Computed values

Experiment gives undoped MgSb2O6 (P42/mnm) an optical gap of 4.3 eV (powder, optical). With revTPSS, we obtain for neutral V_O (site 1 of 2) in trirutile magnesium antimonate (supercell of 36 atoms) a calculated widest gap near the Fermi level of 1.213 eV and a calculated gap between filled and empty levels of 1.213 eV.
Calculations on Al₃InPAs₃ (Pm) with HSE06 yield a calculated widest gap near the Fermi level of 2.143 eV and a calculated gap between filled and empty levels of 2.143 eV.
With PBE, we obtain for neutral Al_As (site 1 of 2) in InAl₄P₃As₂ (Cm) (supercell of 30 atoms) (remark: doubtful: the moment doesn't fit the electron count, so bands are partly filled on this k-mesh) a calculated widest gap near the Fermi level of 0.318 eV and a calculated gap between filled and empty levels of 0.000 eV.
With PBEsol+D3(BJ), we obtain for Hg substituting for Ga in GaAl2As3 (P3m1) (1 in 4) a calculated widest gap near the Fermi level of 0.733 eV and a calculated gap between filled and empty levels of 0.000 eV.
In experiments on undoped AlAs (F-43m), the band gap is 2.15 eV (300 K). Calculations on neutral V_As in wurtzite aluminium arsenide (P6₃mc) (supercell of 36 atoms) with PBEsol yield a calculated widest gap near the Fermi level of 0.699 eV and a calculated gap between filled and empty levels of 0.000 eV.
Calculations on MoSTe (P6₃mc) with PBE yield a calculated widest gap near the Fermi level of 0.353 eV and a calculated gap between filled and empty levels of 0.353 eV.
With SCAN, we obtain for Cd_Mg in MgLu₂S₄ (I4₁/amd) (substitution level 1/4) a calculated widest gap near the Fermi level of 2.158 eV and a calculated gap between filled and empty levels of 2.158 eV.
Calculations on neutral V_O (site 3 of 4) in Mg₄GeSiO₈ (P3m1) (supercell of 28 atoms) with HSE06@PBE yield a calculated widest gap near the Fermi level of 4.601 eV and a calculated gap between filled and empty levels of 4.601 eV.
With HSE06@PBE, we obtain for cubic double perovskite barium zinc tungstate a calculated widest gap near the Fermi level of 4.846 eV and a calculated gap between filled and empty levels of 4.846 eV.
Calculations on P_Ge in ordered Ge₀.₂₅Si₀.₇₅ (C2/m) (12.5% P-doped) with PBEsol yield a calculated widest gap near the Fermi level of 0.432 eV and a calculated gap between filled and empty levels of 0.000 eV.
With PBEsol, we obtain for Pb_Al (3-fold site) in Al₂NP (P3m1) (substitution level 1/18) a calculated widest gap near the Fermi level of 0.524 eV and a calculated gap between filled and empty levels of 0.000 eV.
With LDA, we obtain for Ge_N in calcite-type nitrate of soda (25% Ge-doped) a calculated widest gap near the Fermi level of 2.555 eV and a calculated gap between filled and empty levels of 0.000 eV.